DFT results

Within PBEsol, the Ti-Nb-Co compound TiNbCo4 (space group Pmma) (biaxially strained by +2.4% in the (010) plane) is found to have a volume of 12 Å³ per atom. cubic Laves phase SrIr2 (biaxially strained by -1% in the (001) plane) was studied in PBE, where its density of states within about 0.2 eV of the Fermi level equals 1.002 states/eV per atom. ordered Sn0.5Si0.5O2 (space group Cmmm) (biaxially strained by +0.5% in the (001) plane) was studied in PBEsol, where its lowest optical phonon at the zone centre (negative if imaginary) equals 138.3 cm⁻¹ and its mean electronic relative permittivity equals 4.099. Within PBE, the Y-Co-Ga compound YCoGa9 (space group P63/mmc) is found to have a lattice constant a of 7.629 Å and a lattice constant c of 7.793 Å. zinc-blende GaAs (space group F-43m) (+1% biaxial strain in the (110) plane) was studied in CHGNet 0.3.0 (machine-learned potential), where its volume equals 24 Å³ per atom. Experiment gives unstrained GaAs (F-43m) a volume of 22.59 Å³/atom (diffraction). Within PBE, lead tin titanium selenide (Pb2SnTiSe6) (space group Pmm2) is found to have a density of 5.724 g/cm³, a mean distance to the nearest neighbour of 2.603 Å, a lattice constant a of 4.656 Å, a lattice constant b of 10.45 Å, a lattice constant c of 6.288 Å and a mean distance from the Se site to its first shell of neighbours of 2.689 Å. Within PET-MAD-S 1.6 (machine-learned potential), Li1 Sb1 Se2 (space group R-3m) (remark: without LO-TO splitting) is found to have a top optical phonon of 245 cm⁻¹. antifluorite Na2Se ([001] axis strained uniaxially by -1%) was studied in PBE, where its energy relative to the unstrained cell equals 0.430 meV/atom and its uniaxial stress, positive in tension equals -0.381 GPa. cadmium sulfide (CdS) (space group Fm-3m) (with the lattice vectors of MnS) was studied in PET-OMat-S (machine-learned potential), where its bulk modulus equals 249 GPa. As measured, unstrained CdS (P63mc) has a bulk modulus of 62 GPa. the Pd-Ni compound PdNi (space group P-3m1) (biaxially strained by -1% in the (0001) plane) was studied in MEAM (force field), where its energy relative to the unstrained cell equals 3.155 meV/atom and its mean in-plane stress, positive in tension equals -3.976 GPa. Within PBE, ordered Cd0.5Zn0.5O (space group P-4m2) is found to have a volume of 15 Å³ per atom. lanthanum niobium oxide (La3NbO7) (space group Cmcm) was studied in LDA (VWN), where its hole mass (harmonic mean over directions) equals 2.118 m_e. A two-dimensional (2D) nanosheet of ordered W0.5Mo0.5S2 was studied in PBEsol, where its mean distance to the nearest neighbour equals 2.394 Å, its height between the outermost atoms equals 3.127 Å, its lattice constant a equals 3.143 Å, its lattice constant b equals 5.446 Å and its mean distance from the S site to its 3 nearest neighbours equals 2.396 Å. ordered Mg0.5Zn0.5O (space group Pmn21) ([010] axis strained uniaxially by -3%) was studied in GW (G0W0@PBE), where its calculated smallest direct gap equals 3.503 eV. As measured, Mg0.5Zn0.5O (alloy, P63mc) has a band gap of 4.5 eV (film). zirconium titanium niobium nitride (ZrTi2Nb2N5) (space group R3m) ([0001] axis strained by -3.6%, remaining dimensions unchanged) was studied in PBEsol (remark: doubtful: the k-mesh, or the interpolation on it, may be too coarse), where its density of states within about 0.2 eV of the Fermi level equals 0.402 states/eV per atom. the Ru-Ir-Co compound RuIrCo2 (space group C2/m) was studied in r2SCAN, where its density of states within about 0.2 eV of the Fermi level equals 1.115 states/eV per atom, its mean Fermi velocity equals 3.773 10⁵ m/s, its spin polarisation near the Fermi level equals -23.33 % and its largest spin moment on one atom equals 2.039 μB. the Hf-Al compound HfAl (space group P4/mmm) (with the lattice vectors of TiAl) was studied in r2SCAN, where its lowest optical phonon at the zone centre (negative if imaginary) equals 279.6 cm⁻¹. Within Tersoff (force field), high quartz (SiO2) (biaxially strained by -0.8% in the (10-10) plane) is found to have a volume of 14 Å³ per atom. As measured, unstrained SiO2 (P6222) has a volume of 13.23 Å³/atom (diffraction). L12 Ni3Pt (space group Pm-3m) was studied in LDA, where its net moment equals 0.5 μB per atom. Experimentally, it has a saturation moment per atom of 0.38 μB (Cu3Au type (L1_2), ordered, annealed, ordered; extrapolated to 0 K). Within PBE, lanthanum iron oxide (LaFeO3) (space group R-3c) (ferromagnetic) is found to have a density of states within about 0.2 eV of the Fermi level of 0.476 states/eV per atom, a spin polarisation near the Fermi level of -61.35 % and a largest spin moment on one atom of 2.938 μB. Measurements on LaFeO3 (orthorhombic perovskite, Pnma) find an ordered moment of 4.6 μB (for Fe). Ge2 In1 Sb1 Te5 (space group Cm) (biaxially strained by +4.5% in the (100) plane) was studied in PBE (remark: doubtful: the gap is so narrow that the bands may be inverted), where its hole mass (harmonic mean over directions) equals 0.480 m_e. Within PBE, titanium vanadium cobalt silicide (TiVCo2Si2) (space group Pmc21) ([001] axis strained by +2.4%, remaining dimensions unchanged) is found to have a mean distance to the nearest neighbour of 2.371 Å, a shortest distance from Co to its first shell of neighbours of 2.252 Å and a longest distance from Co to its first shell of neighbours of 2.870 Å. Within PET-OMAD-S+D3(BJ) (machine-learned potential), 4H-SiC (space group P63mc) (-2.4% biaxial strain in the (0001) plane) is found to have an energy relative to the unstrained cell of 22.54 meV/atom and a mean in-plane stress, positive in tension of -15.38 GPa. Within PBE, ruthenium iron sulfide (Ru3Fe3S8) (space group R-3m) is found to have an energy of formation of -0.3 eV per atom.